First-principles data

formula, space group, case, method, result, measured
CdHg3Ge2Si2P8, C2, cell parameters taken from CdHg3Sn2Si2P8, r²SCAN, density of states within about 0.4 eV of the Fermi level 0.181 states/eV per atom, -
OsRhPtNi, Pmmm, -, MVS, calculated band gap 0.00 eV, -
Ti4AlN3, P63/mmc, -, r²SCAN, lattice constant a 2.981 Å; lattice constant c 23.39 Å; density 4.805 g/cm³; mean distance to the nearest neighbour 2.179 Å; shortest distance from N to its first shell of neighbours 2.069 Å; longest distance from N to its first shell of neighbours 2.132 Å, "a = 2.991, c = 23.396 Å (diffraction), density 4.76 g/cm³"
W2Ru7Co, P3m1, -, v2-sregTM, density of states within about 0.2 eV of the Fermi level 0.892 states/eV per atom; spin polarisation near the Fermi level -2.66 %; largest spin moment on one atom 0.891 μB, -
Sb4Ta2O11, P-1, biaxially strained by -1.5% in the (001) plane, r2SCANh, calculated band gap 3.61 eV, -
LaTlS2, Imma, -, GGA-PBEsol, shear modulus (Hill average) 22.34 GPa; Young's modulus (Hill average) 58.66 GPa; highest zone-centre vibration of the computed cell 258.8 cm⁻¹; energy relative to the R-3m order 100.9 meV/atom; Poisson's ratio (Hill average) 0.313; longitudinal speed of sound in a polycrystal 3.621 km/s, -
CsHBr2, I4/mcm, on the lattice of TlHBr2, HSE06, calculated smallest direct gap 6.205 eV, -
InB7P6As2, P3m1, -, PBEsol+D3(BJ), calculated band gap 0.00 eV, -